GGA-PBEsol gives V2LaSi2C (P4/mmm, #123) a unit-cell parameter a of 4.037 Å and a lattice parameter c of 5.538 Å. GGA-PBEsol predicts that Se_{P} in MnBaP (P4/nmm, #129) (on 1 of 8 sublattice sites) has a unit-cell parameter a of 3.783 Å, a lattice parameter c of 10.16 Å, an average distance from the impurity site to the 4 nearest atoms of 2.373 Å and a volume change per atom of 0.672 %. r²SCAN predicts that Al substituting for Pt in MnFe2Pt2Ni (P2/m) (1 in 16) has a unit-cell parameter a of 2.771 Å, a lattice constant b of 2.772 Å, a lattice parameter c of 10.39 Å, an average distance from the impurity site to the 12 nearest atoms of 2.716 Å and a volume change per atom of -0.325 %. r²SCAN gives RhYBC (P4/nmm, #129) a unit-cell parameter a of 3.694 Å and a lattice parameter c of 7.757 Å. GGA-PBEsol gives Au2Ho (I4/mmm, #139) a unit-cell parameter a of 3.691 Å, a lattice parameter c of 8.980 Å, a crystallographic density Dx of 15.17 g/cc, an average nearest-neighbor distance of 2.991 Å and a minimum nearest-neighbour distance of 2.991 Å. Experiment gives it a = 3.677, c = 8.942 Å (diffraction). r²SCAN gives Zn2HgCdSe4 (P1, #1) a unit-cell parameter a of 4.165 Å, a lattice constant b of 7.205 Å and a lattice parameter c of 7.290 Å. HSE predicts that lithium rubidium molybdate (Cc, #9) has a unit-cell parameter a of 9.825 Å, a lattice constant b of 5.724 Å and a lattice parameter c of 10.07 Å. r²SCAN gives As_{Se} (site 2 of 2) in Zn8S5Se3 (Pmm2, #25) (on 1 of 6 sublattice sites) a unit-cell parameter a of 3.855 Å, a lattice constant b of 15.60 Å, a lattice parameter c of 5.500 Å, an average distance from the impurity site to the 4 nearest atoms of 2.392 Å and a volume change per atom of -0.175 %. r²SCAN gives Li_{Zn} in ZnNaP (P6_3/mmc, #194) (on 1 of 8 sublattice sites) a unit-cell parameter a of 4.006 Å, a lattice parameter c of 8.586 Å, an average distance from the impurity site to the 3 nearest atoms of 2.324 Å and a volume change per atom of 0.013 %. r²SCAN predicts that Co2PtNiAl4 (R-3m) has a unit-cell parameter a of 4.124 Å and a lattice parameter c of 20.25 Å. r²SCAN predicts that scandium monotelluride (P6_3/mmc, #194) has a unit-cell parameter a of 4.136 Å and a lattice parameter c of 13.77 Å. Experiment gives it a = 4.097, c = 13.602 Å (293 K, diffraction). r²SCAN gives Au_{Ag} (site 1 of 3) in CuAg6 (I4/mmm, #139) (on 1 of 30 sublattice sites) a unit-cell parameter a of 2.897 Å, a lattice parameter c of 27.43 Å, an average distance from the impurity site to the 12 nearest atoms of 2.900 Å and a volume change per atom of 0.054 %.